Calculated properties

Calculations on a sheet of WMoSe4 (+0.8% biaxial strain in its plane) with PBE yield a harmonic average of the effective mass of holes over crystal directions of 0.524 m_e, an E_strain of 1.491 meV/atom and a mean in-plane stress (σ_xx + σ_yy)/2 (negative in compression) of 1.071 N/m. Calculations on NaTlO (P63mc) with r2SCAN yield a harmonic average of the effective mass of holes over crystal directions of 1.675 m_e. Calculations on tetragonal tin(IV) oxide (P4_2/nmc) with WC (remark: doubtful) yield a harmonic average of the effective mass of holes over crystal directions of 1.073 m_e. Calculations on rhombohedral bismuth scandium oxide (R3c) with LDA+SOC (remark: doubtful) yield a harmonic average of the effective mass of holes over crystal directions of 1.999 m_e. Calculations on tetragonal BaGeH2O4 (I-42d) with vdW-DF-cx (remark: doubtful) yield a harmonic average of the effective mass of holes over crystal directions of 4.103 m_e. With r2SCAN, we obtain for an atomically thin sheet of Bi2InSbTe6 a harmonic average of the effective mass of holes over crystal directions of 0.523 m_e. Calculations on monoclinic Ge3Si7 (Cm) ((100)-plane biaxial strain: +2%) with PBE yield a harmonic average of the effective mass of holes over crystal directions of 0.164 m_e, an E_strain of 9.355 meV/atom and a ⟨σ_∥⟩ (tension positive) of 3.409 GPa. With LDA, we obtain for orthorhombic TaMo2ReS8 (tantalum molybdenum rhenium sulfide) (Pmm2) ((010)-plane biaxial strain: -1%) a harmonic average of the effective mass of holes over crystal directions of 0.744 m_e. Calculations on monoclinic C6Si5Sn (C2) (at 20 GPa) with PBEsol yield a harmonic average of the effective mass of holes over crystal directions of 0.556 m_e. With LAK, we obtain for alpha-caesium lead bromide ((001)-plane biaxial strain: +0.75%) a harmonic average of the effective mass of holes over crystal directions of 0.224 m_e, an E_strain of 0.729 meV/atom and a ⟨σ_∥⟩ (tension positive) of 0.400 GPa. Experimentally, unstrained CsPbBr3 (Pnma) has a hole mass of 0.24 m_e (single crystal, angle-resolved photoelectron spectroscopy). With r2SCAN, we obtain for trigonal Cd4S3Se3Zn2 (P3m1) a harmonic average of the effective mass of holes over crystal directions of 0.379 m_e. Calculations on triclinic GeS12Si2Sn3 (P1) with PBE yield a harmonic average of the effective mass of holes over crystal directions of 1.842 m_e. Calculations on monoclinic Cl4CuSb (P2/m) with r2SCAN yield a harmonic average of the effective mass of holes over crystal directions of 1.017 m_e. Calculations on cubic lead zirconate titanate 50/50 (Fm-3m) with PBE yield a harmonic average of the effective mass of holes over crystal directions of 0.475 m_e. Calculations on rhombohedral BiScSe2Te (R3m) with PBE yield a harmonic average of the effective mass of holes over crystal directions of 0.399 m_e. Calculations on tetragonal ScAlN2 (scandium aluminum nitride) (P4/mmm) ((100)-plane biaxial strain: +1.5%) with r2SCAN yield a harmonic average of the effective mass of holes over crystal directions of 0.324 m_e, an E_strain of 7.357 meV/atom and a ⟨σ_∥⟩ (tension positive) of 7.938 GPa. With vdW-DF-C09, we obtain for an atomically thin sheet of indium(II) selenide (in-plane ε_xx = ε_yy = +1.2%) (remark: doubtful) a harmonic average of the effective mass of holes over crystal directions of 3.791 m_e. With optB88-vdW, we obtain for hexagonal AlB7N8 (P-6m2) a harmonic average of the effective mass of holes over crystal directions of 1.345 m_e. With WC, we obtain for cubic zirconium oxide sulfide (F-43m) a harmonic average of the effective mass of holes over crystal directions of 0.579 m_e. With PBEsol, we obtain for tetragonal Ba3F2O5Y2 (I4/mmm) a harmonic average of the effective mass of holes over crystal directions of 1.088 m_e. Calculations on tetragonal PbTiO3 (P4mm) (+2% biaxial strain in the (110) plane) with PBE (remark: doubtful: it relaxed to a cell whose proportions differ from the given one's by over 8%) yield a harmonic average of the effective mass of holes over crystal directions of 0.611 m_e, an E_strain of 5.468 meV/atom and a ⟨σ_∥⟩ (tension positive) of 2.958 GPa. With PBE, we obtain for LiFeC2O6 (R32) (remark: doubtful) a harmonic average of the effective mass of holes over crystal directions of 3.007 m_e. With PBEsol, we obtain for GeSi5N8 (I-4) (-0.8% biaxial strain in the (001) plane) (remark: doubtful) a harmonic average of the effective mass of holes over crystal directions of 1.281 m_e. Calculations on ZrSiC2 (P3m1) with PBEsol yield a harmonic average of the effective mass of holes over crystal directions of 1.009 m_e.